Within DFT-r2SCAN, TiN (titanium nitride) in Fm3̄m (under a constant hydrostatic pressure of 8 GPa) is found to have a lattice parameter a of 4.196 Å. When TiN (rock salt, Fm-3m) at ambient pressure is measured, a = 4.24 Å (300 K). An unsupported 2.27-nm-thick nanosheet with (110) faces, made of WSi₂ (tungsten disilicide) in I4/mmm (10 atomic layers, 300 K, current along [1-10]) was studied in PBEsol + non-self-consistent spin-orbit coupling on rescaled r²SCAN geometries (remark: not checked against measurements), where its ballistic conductance per unit width equals 8.83 G₀/nm, its ballistic conductance per unit area equals 0.302 ×10¹⁵ S/m², its conductance per unit cross section relative to bulk in the ballistic limit equals 2.28 and its (σ/τ)/(σ/τ)_bulk at equal constant τ equals 1.09. Within RPBE//r²SCAN+rVV10, the reaction Zn* + 2 F* + 2 HNMe2(g) → Zn vacancy + Zn(NMe2)2(g) + 2 HF(g) at a top Zn atom (originally bonded to 5 F) on ZnF2(110) (1.65 nm² cell) (remark: r2SCAN+rVV10 missed its lab check on which materials etch) is found to have an overall reaction energy, normalized per atom removed of 3.19 eV. Within detailed balance with unit sticking on r²SCAN+rVV10//rev-vdW-DF2, CH3CH2CH2CH3 adsorbed on Ir(111) (remark: the same calculation in rev-vdW-DF2 missed its lab check on binding energies) is found to have a log10 of the desorption rate constant in s⁻¹ at 200 °C of 8.5, a log10 of the desorption rate constant in s⁻¹ at 300 °C of 9.7 and a log10 of the desorption rate constant in s⁻¹ at 400 °C of 10.6. Within HSE06 ΔSCF on r²SCAN geometries, As on Si's site next to interstitial C in 4H-SiC in P63mc (4H polytype, charge -1, on the Si site with 4 C at 1.89 to 1.90 Å, atom: As with 4 C at 1.74 to 1.94 Å, part of the defect) (remark: such values missed their lab check) is found to have an As 3d binding energy minus that of arsenic substituting for silicon in charge state +1 of -1.94 eV. an isolated pair of neutral Mg and P atoms (lowest electronic state found, relative to the separate atoms) was studied in scalar-relativistic MP2 (remark: not checked against measurements), where its interaction energy at a separation of 1.5 Å equals 9.049 eV, its interaction energy at a separation of 1.6 Å equals 6.007 eV and its interaction energy at a separation of 1.8 Å equals 2.184 eV. one Pb atom on free-standing pristine monolayer 1H-WSe2 was studied in RPBE on r²SCAN+rVV10 geometries (remark: not checked against measurements; assumes that the spin changes freely), where its through-plane migration barrier across the sheet from the landing site equals 6.76 eV. A surface Mo atom (bonded to 10 Mo, and to O of the adsorbate; 0.1 Å above the adsorbate-free surface's top heavy atom) beside intact adsorbed BuOH on adsorbate-free Mo(110) (coverage 0.89 per nm²) was studied in r²SCAN+rVV10, where its min. Mo-Mo bond distance equals 2.72 Å, its longest Mo–Mo bond length equals 3.18 Å and its length of the Mo-O bond to the adsorbed species equals 2.23 Å. Within ωB97M(2)//PBE0-D3(BJ), the gas-phase reaction SeH(OH) → Se + H2O (remark: not checked against measurements) is found to have a ΔrH(298 K) of 82.0 kJ mol⁻¹. Within LAK + Boltzmann transport with a constant relaxation time, YNiSi in Pnma (r2SCAN structure, axes b < a < c) (remark: the same calculation in r2SCAN missed its lab check on Hall coefficients for a constant mean free path; so anisotropic that a polycrystal's value can lie far from the mean) is found to have a low-field ordinary Hall constant at 295 K for a field applied along the a direction (positive if hole-like) of 5.53 ×10⁻¹⁰ m³/C, an initial slope dρ_H/dB of the ordinary Hall resistivity for B ∥ b at 295 K (negative if electron-like) of -0.954 ×10⁻¹⁰ m³/C, an ordinary Hall coefficient R0 in the low-field limit (T = 295 K, H ∥ c, negative for electrons) of 2.98 ×10⁻¹⁰ m³/C and an ordinary Hall coefficient R0 in the weak-field limit at 295 K, averaged over directions (negative for electron-like carriers) of 2.52 ×10⁻¹⁰ m³/C. An O atom (neighbours Ga at 1.80 Å (which has 4 O), In at 2.04 Å (5 O), In at 2.29 Å (6 O); 2.56 Å from the defect) at an O vacancy holding one H (charge -1; as H on metal; the missing O was bonded to 3 In; nearest metals In at 1.7 Å, In at 2.1 Å, In at 2.3 Å, Ga at 3.0 Å and Zn at 3.1 Å) in amorphous indium gallium zinc oxide with an atomic ratio of In:Ga:Zn = 4:2:3 was studied in HSE06 on r²SCAN geometries (remark: such values missed their lab check; a learned potential made the glass; it may ionize in a larger cell; metals trap two of the electrons, and in HSE06 such forms are almost never as stable as charge +1), where its ¹⁷O QCC (C_Q) equals 5.80 MHz and its η (EFG) equals 0.33. a 2-atom Pd cluster on Ru(0001), with a full layer of H in fcc hollows (lowest form found, including any reaction with the surface) was studied in r²SCAN+rVV10 (remark: it reacts with the surface, and a lower structure may well be missing), where its smallest Pd-Pd separation within the cluster equals 2.68 Å, its shortest interatomic distance to H in the surface equals 1.73 Å, its qB(cluster) equals 0.13 e, its sum of the Hirshfeld spin moments of the cluster atoms equals 0.0 μ_B and its adhesion energy of the cluster to the support, without cluster relaxation energy (positive = attractive) equals 6.12 eV. Within HSE06 on r²SCAN geometries, an O atom (bonded to 1 In and 3 Zn; 3.21 Å from the defect) at an O vacancy (charge 0; the missing O was bonded to 1 In, 1 Ga and 2 Zn; nearest metals Ga at 1.7 Å, In at 1.9 Å, Zn at 2.0 Å, Zn at 2.6 Å and Ga at 2.8 Å) in amorphous indium gallium zinc oxide with an atomic ratio of In:Ga:Zn = 2:1:3 (remark: such values missed their lab check; a learned potential made the glass; it may ionize in a larger cell) is found to have a ¹⁷O QCC (C_Q) of -3.38 MHz. Within r²SCAN on r²SCAN+rVV10 geometries, the adsorbed product of the step O-H* + MoO2Cl2 → O-MoO2Cl* + HCl on GaN(0001) with OH (θ = 3/4) and H₂O (θ = 1/4) coadsorbed on separate top-layer Ga atoms (coverage 0.95 per nm²) (remark: the slab has an unscreened polarization field; the surface is metastable, as it has a lower form; the product may have lower forms) is found to have an E_vac(with adsorbate) − E_vac(without adsorbate) of 1.26 eV. Within B3LYP-D4/C-PCM, the second intermediate in the aqueous cleavage of the Si-N bond of Si(OH)-NH at a corner of the cage Si4(NH)6, whose other corners bear H (a cluster model of silicon nitride) by water (helped by H3PO4) (3 further explicit waters, etchant at 1 mol/L, associative path; at this point: adduct) is found to have a d(Si–N) for the bond to the leaving group of 1.860 Å. Within PBE0-D3(BJ), gaseous Mg(hfac)2 (hfac: hexafluoroacetylacetonato) is found to have an electric dipole moment of 0.02 D, an E(HOMO) of -8.35 eV, a calculated HOMO-LUMO energy gap of 5.12 eV, a ZPE of 356.6 kJ mol⁻¹, a standard molar entropy S°_m(298 K) of 709 J/(mol K) and a calculated harmonic wavenumber of the strongest IR absorption band of 1243 cm⁻¹. Sr₃Al₂Si₂ in Immm (r2SCAN structure, axes a < b < c) was studied in DFT-r2SCAN, where its ρ₀λ product along a (constant mean free path approximation) equals 24.4 ×10⁻¹⁶ Ω m², its b-axis ρ₀λ figure of merit in the constant-mean-free-path approximation equals 38.6 ×10⁻¹⁶ Ω m², its (ρ₀λ)_c, constant mean free path equals 440 ×10⁻¹⁶ Ω m² and its ρ0λ from the directionally averaged conductivity in the constant-mean-free-path approximation equals 43.4 ×10⁻¹⁶ Ω m². The reaction HfCp2Me2 → Hf(C5H5)Me2* + C5H5* (HfCp2Me2 = bis(cyclopentadienyl)dimethylhafnium) on clean C54-TiSi₂(001) surface (1.57 nm² cell) was studied in rev-vdW-DF2//r²SCAN+rVV10 (remark: r2SCAN+rVV10 missed its lab check on barriers; a lower, reacted state exists; other bonds change too; the saddle may be that of another motion; the slab has a lower form), where its activation barrier relative to the adsorbed state equals 0.26 eV. The reaction MoCl5 → MoCl4* + Cl* at a full inhibitor layer of acetylacetone (enol) (bound by Hacac + OH* → C5H7O2* + H2O; 2.0 per nm²) on a-TiO₂ (4.1 OH/nm²) (1.46 nm² cell, gas at 10 Pa) was studied in transition-state theory on rev-vdW-DF2//r²SCAN+rVV10 (remark: not checked against measurements; from a constrained structure, not a true saddle; one patch of a glass that a learned potential made; the top may be a constrained point on the way into the layer; with estimated vibrations), where its log k (base 10, k in s⁻¹) for the surface reaction from the adsorbed state at 400 °C equals 11.5. Within r²SCAN molecular dynamics, a recoiling O atom in HfO2 (monoclinic baddeleyite structure, axes a < b < c, β = 99°, bonded to 4 Hf, 192-atom cell at 0 K, kicked along [1 0.07 0.37], 61° from pointing at a bonded neighbour, on a line that passes 0.9 Å from the O atom 2.8 Å ahead) is found to have a maximum excursion d_max of the primary knock-on atom (PKA) following a recoil of 11.9 eV of 1.71 Å, a maximum excursion d_max of the primary knock-on atom (PKA) following a recoil of 14.3 eV of 1.93 Å, a maximum excursion d_max of the primary knock-on atom (PKA) following a recoil of 17.2 eV of 2.23 Å, a maximum excursion d_max of the primary knock-on atom (PKA) following a recoil of 20.6 eV of 2.51 Å, a maximum excursion d_max of the primary knock-on atom (PKA) following a recoil of 24.8 eV of 2.72 Å and a maximum excursion d_max of the primary knock-on atom (PKA) following a recoil of 27.1 eV of 3.72 Å. Within DFT-r2SCAN, migration of the Mn interstitial in rutile tin dioxide in P4₂/mnm (path: the lowest for long-range travel along one line, charge +3) (remark: the supercell may bias an open shell's anisotropy; not checked against measurements) is found to have a ΔP_min, lowest principal value of the transition-state elastic dipole tensor less the orientational average of the ground-state one (P > 0 for expansion) of 0.5 eV, an intermediate principal value of the saddle-point elastic dipole tensor relative to the orientation-averaged ground state (positive = expansive) of 2.6 eV and a max. principal value of the migration dipole tensor, transition state minus orientational average of the ground state (> 0 for expansion) of 2.6 eV. gaseous NbS (name: niobium monosulfide) was studied in ωB97M-V//ωB97X-D3(BJ), where its cation energy change on optimisation from the neutral molecule's geometry equals -0.02 eV. Tantalum atoms randomly occupying aluminum lattice sites in Al₃Ta (tantalum trialuminide) in I4/mmm (D022 structure, 6.2 per 100 lattice sites, or 8% of the Al sites) was studied in LDA on PBEsol geometries, where its N(EF) equals 0.32 states/(eV atom). the wet-etch step in which H₃PO₄ in water breaks the Ga-N bond of the GaN cluster model GaCl₂(H₂O)-NH₂ (3 further explicit waters, etchant at 1 mol/L, a path on which the metal first binds the new group) was studied in PBE0-D3(BJ)/SMD//B3LYP-D4 (remark: this method missed its lab check; the change with temperature is unreliable; the metal has fewer neighbors than in many solids, so may react far more easily than its film; the metal may hold too few waters; ωB97M-V's barriers on metals are below measured ones), where its log₁₀(k_TST/s⁻¹) per bond (80 °C, [etchant] = 1 M) equals 3.5 and its log₁₀(k_TST/s⁻¹) per bond (160 °C, [etchant] = 1 M) equals 3.5.